First-principles data

Calculations on monoclinic yttrium zirconium oxide (Y2Zr4O11) (Cm) with HSE06 yield a calculated smallest direct gap of 5.81 eV.

Calculations on C-type dysprosium oxide with HSE06 (remark: 4f levels left out) yield a calculated smallest direct gap of 5.50 eV and a bandgap calculated with spin–orbit coupling (SOC) of 5.46 eV. Experiment gives it a band gap of 5.0 eV.

With HSE06, we obtain for monoclinic mercury zinc antimonide (HgZn2Sb3) (P21/c) a calculated smallest direct gap of 0.59 eV.

With PBEsol, we obtain for tetragonal KBa4Be4V2O6(BO3)4ICl2 (P42nm) a calculated smallest direct gap of 2.32 eV.

Calculations on trigonal ScInSb2B3N3Te6 (P3) with HSE06 yield a calculated smallest direct gap of 0.68 eV.

With HSE06, we obtain for tetragonal cesium lead tin germanide (Cs4PbSnGe2) (I-4) a calculated smallest direct gap of 1.26 eV and a bandgap calculated with spin–orbit coupling (SOC) of 1.15 eV.

Calculations on GeO2 (I4/m) with HSE06 yield a calculated smallest direct gap of 4.45 eV, a theoretical density of 5.69 g cm⁻³ and an energy above the lowest-energy combination of other phases of 38 meV per atom. In the lab, GeO2 (phase not stated) shows a density of 4.228 g/cm³ (given as specific gravity). In the lab, GeO2 (rutile, P42/mnm) shows a band gap of 4.6 eV (single crystal, spectroscopic ellipsometry).

With r2SCAN, we obtain for orthorhombic YGeSbTe4 (Pnma) a calculated smallest direct gap of 0.55 eV.